Calculated properties

Q: What does r²SCAN+rVV10 give for trirutile-type MgTa2O6?
A: The computed widest gap near the Fermi level is 3.411 eV and the computed gap between filled and empty levels is 3.411 eV.
As measured, MgTa2O6 (P42/mnm) has a band gap of 4.28 eV (absorption edge in optical transmission).